Calculated properties

r²SCAN run on SrCaCu2As2 (P-3m1) finished: calculated gap between filled and empty levels = 0.132 eV
r²SCAN run on Ti4AlSiC2 (P-6m2), neutral Ti vacancy (site 1 of 2), 32-atom cell finished: mean outward shift of the defect site's first shell of neighbours = 0.078 Å, largest shift of a host atom = 0.153 Å
HSE run on CaCu4In (F-43m, No. 216), substitutional titanium impurity at the calcium site (Ti(Ca)), substituted fraction x = 1/4 finished: density of states within about 0.4 eV of the Fermi level = 0.294 states/eV per atom
LDA run on Al6CuNi3Pt2 (Amm2, No. 38), substitutional manganese impurity at the platinum site (Mn(Pt)) (next to 8 Al, 1 Cu, 1 Ni and 4 Pt), substituted fraction x = 1/4 finished: density of states within about 0.4 eV of the Fermi level = 0.348 states/eV per atom
r²SCAN run on Nb5W3(1 1 0) surface (P4/mmm, No. 123), d_slab = 9.1 Å finished: mean distance to the nearest neighbour = 2.708 Å, distance between the film's outermost nuclei = 6.805 Å, shortest distance between two atoms = 2.688 Å
r²SCAN run on BaSb (P-62m, No. 189) finished: lattice constant a = 9.334 Å, lattice constant c = 6.949 Å
r²SCAN run on ordered CdS0.5Se0.5(11-20) surface (P3m1, No. 156), d_slab = 6.3 Å finished: mean distance to the nearest neighbour = 2.525 Å, distance between the film's outermost nuclei = 4.689 Å, shortest distance between two atoms = 2.462 Å
HSE06+D3(BJ) run on BiIO4 (Pca21, No. 29), substitutional selenium impurity at the oxygen site (Se(O)) (site 2 of 4), substituted fraction x = 1/16 finished: calculated widest gap near the Fermi level = 2.808 eV, calculated gap between filled and empty levels = 2.808 eV [experimental value: undoped BiIO4 (Pca21): band gap 3.0 eV (powder, UV-vis diffuse reflectance)]
GGA-PBEsol run on ordered In0.5Al0.5As0.25Sb0.75 (P1, No. 1), neutral aluminum-on-arsenic antisite defect (Al(As)), 32-atom supercell, referenced to the pure elements finished: defect formation energy = 2.29 eV
GGA-PBEsol run on B19 MoRh (Pmma) finished: volume = 14.2 Å³ per atom
r2SCAN+D3(BJ) run on Tl2O2ClBr (Pmm2), sheet, 2 layers (remark: doubtful) finished: electron affinity = 6.79 eV
EV93 run on B2 VRu (Pm-3m), Pd substituting for V, 25% Pd finished: density of states within about 0.4 eV of the Fermi level = 0.975 states/eV per atom
OFR2 run on NiYZn11 (P-1, No. 2) finished: density of states within about 0.4 eV of the Fermi level = 0.363 states/eV per atom
r2SCAN+rVV10 run on Ta3Ga2N (P4132) finished: density of states within about 0.4 eV of the Fermi level = 0.375 states/eV per atom
DD-r2SCANH run on BiVO4 (Pnna), Mo substituting for V, 1 in 8 finished: calculated widest gap near the Fermi level = 2.052 eV, calculated gap between filled and empty levels = 0.970 eV, net spin moment of the cell = 1 μB, largest spin moment on one atom = 0.433 μB
WC run on HfV (Pm-3m, No. 221) finished: net moment = 1.03 μB per atom
PET-MAD-S 1.6 (machine-learned potential) run on CuIr2Ta (P4/mmm, No. 123), substitutional hafnium impurity at the tantalum site (Hf(Ta)), substituted fraction x = 1/8 finished: substitution energy = -1.07 eV
HSE run on F6FeGaRb (P312, No. 149), neutral interstitial oxygen atom (O(i)), 27-atom supercell, referenced to the pure elements (remark: doubtful: it includes the strain energy of another functional's geometry) finished: defect formation energy = 0.40 eV
MS-B86bl run on Co4Fe3 (I4/mmm, No. 139), neutral cobalt-on-iron antisite defect (Co(Fe)) (site 1 of 2), 35-atom host supercell, Fe-rich regime (remark: doubtful: it includes the strain energy of another functional's geometry) finished: defect formation energy = 0.85 eV
r²SCAN run on ordered Sr0.5Ca0.5Si2 (I-4m2, No. 119), substitutional zirconium impurity at the calcium site (Zr(Ca)), substituted fraction x = 1/5 finished: density of states within about 0.4 eV of the Fermi level = 0.278 states/eV per atom
rev-vdW-DF2 run on NbSe5Te3W3 (P1, No. 1), substitutional sulfur impurity at the selenium site (S(Se)) (site 5 of 5), substituted fraction x = 1/10 finished: density of states within about 0.4 eV of the Fermi level = 0.438 states/eV per atom
r²SCAN run on vanadium(V) oxyfluoride, nanosheet finished: ionization potential = 10.25 eV
GGA-PBEsol run on CuAu-ordered copper indium sulfide (P-4m2, No. 115), substitutional ruthenium impurity at the indium site (Ru(In)), substituted fraction x = 1/8 (remark: doubtful) finished: net spin moment of the cell = 0.407 μB, largest spin moment on one atom = 0.188 μB
r²SCAN run on magnesium hexafluorostannate(11-20) surface (R-3, No. 148), d_slab = 8.0 Å finished: surface energy = 0.84 J/m²